Simulation summary

| Formula | Space group | System | Theory | Remark | Result | measured |
|---|---|---|---|---|---|---|
| tetragonal SrC2 | I4/mmm | (110) surface plane, 14.6 Å thick | DFT (PBEsol) | - | electron affinity 3.1 eV | - |
| ordered Hf0.5Zr0.5N | P4/mmm | (110) surface plane, 11.3 Å thick | PW91 | - | work function 2.3 eV | - |
| NbSSe | P-6m2 | Se-site As (As_Se), 1-in-8 replacement | DFT-LDA | doubtful | N(E) within ~0.4 eV of EF 0.741 states/eV per atom | - |
| calcite CaCO3 | R-3c | Cl substituting for O, 1 in 24 | r2SCAN+rVV10 | - | total spin moment ms of the cell 1 μB; maximum site-projected spin moment 0.213 μB | - |
| Mg3ZnO4 | C2/m | (010) surface, 6.0 Å film | DFT (PBEsol) | - | electron affinity 3.3 eV | - |
| TiRu3O8 | Immm | - | DFT (PBE) | - | volume 11 Å^3/atom | - |
| ordered In0.5Al0.25Ga0.25S0.5Te0.5 | C2 | - | DFT (PBE) | - | volume 30 Å^3/atom | - |
| Zn3Ta2O8 | C2/c | neutral Ta-on-Zn antisite (site 1 of 2), 26-atom cell, from the pure elements | DFT (PBEsol) | - | defect formation enthalpy ΔHf 1.7 eV | - |
| ordered Ta0.75Nb0.25 | Fm-3m | - | MACE-MPA-0 (machine-learned potential) | - | E_f 0.0 eV/atom | - |
| Ta2O5 | Cmmm | (110) surface plane, 11.1 Å thick | DFT (PBEsol) | - | computed direct band gap 2.898 eV | bulk Ta2O5 (Amm2): band gap = 4.0 eV (powder, diffuse reflectance) |
| MnPd2Li | Fm-3m | (110) surface plane, 8.5 Å thick | DFT (PBEsol) | - | spin polarisation near the Fermi level -19.03 %; maximum site-projected spin moment 3.982 μB | - |
| WS2 | - | N substituting for S in a sheet, 1 in 24 | DFT (PBEsol) | - | length of lattice vector a 3.139 Å; geometric thickness (center to center of the outermost atoms) 3.321 Å; average bond length at the dopant site (3 nearest neighbors) 2.000 Å; ΔA_atom/A_atom -0.417 % | - |
| ScGa3O6 | R3 | - | WC | - | E_f -2.3 eV/atom | - |
| TaZrS4 | P2/m | 2D form, thickness 1 layer | DFT (PBE) | - | N(E) within ~0.2 eV of EF 0.373 states/eV per atom | - |
| hexagonal LaCl3 | - | (0001) surface plane, 6.6 Å thick | HSE06 hybrid DFT | - | computed energy band gap 5.3 eV | bulk LaCl3 (P63/m): optical gap = 6.53 eV (10 K, luminescence excitation spectrum) |
| YSc2AlN4 | R3m | - | DFT (PBEsol) | - | length of lattice vector a 3.176 Å; lattice parameter c 30.86 Å | - |